Formula	Space group	Case	Method	Result	experiment
SmAlO3	Pnma	-	PBEsol	isotropic shear modulus 117 GPa; isotropic Young's modulus 291 GPa; isotropic Poisson's ratio 0.248; elastic constant C11 289 GPa; elastic constant C12 107 GPa; elastic constant C13 120 GPa	shear modulus 123 GPa (perovskite, isotropic aggregate value)
hexagonal barium manganese oxide BaMnO₃	No. 186	-	BLYP	volume 15 Å³ per atom	BaMnO3 (P63/mmc): volume 13.54 Å³/atom (diffraction)
NiAs-type PtSn	P63/mmc	-	optB86b-vdW	lattice constant a 4.150 Å; lattice constant c 5.485 Å	a = 4.11 Å (NiAs type)
cubic Pd-Zr-In compound Pd₂ZrIn	No. 225	-	BEEF-vdW	energy of formation -0.7 eV per atom	-
orthorhombic strontium magnesium tin selenide SrMgSnSe₄	No. 43	-	PBE0	lattice constant a 21.936 Å; lattice constant b 22.158 Å; lattice constant c 13.472 Å	a = 21.76, b = 21.858, c = 13.406 Å (293 K, diffraction, on the paper's own axes)
orthorhombic La-Rh compound LaRh	No. 63	-	PBE0	energy of formation -0.9 eV per atom	formation enthalpy -113 kJ/mol (298 K, high temperature calorimetry)
LaPO4	P21/c	on the r2SCAN structure	r2SCAN with independent particles and HSE06's gap, at long wavelengths	refractive index 1.74; birefringence 0.0383	refractive index 1.787 (monazite, at 589 nm, middle principal value)
KNb3O8	Cmcm	-	revPBE+D3	lattice constant a 3.806 Å; lattice constant b 21.393 Å; lattice constant c 8.999 Å	a = 3.799, b = 21.16, c = 8.903 Å (diffraction, on the paper's own axes)